First-principles data

Compound; Space group; Method; V/N [Å³/atom]; experiment
C9H9NO4; P-1; r2SCAN+rVV10; 9.1; volume 9.14 Å³/atom (100 K, diffraction)
RhAuZn2; I4/mmm; r2SCAN; 14.3; -
K3Y2HfS6; C2/m; r2SCAN; 24.5; -
Ag2PdCl6; Pnnm; r2SCAN; 24.3; -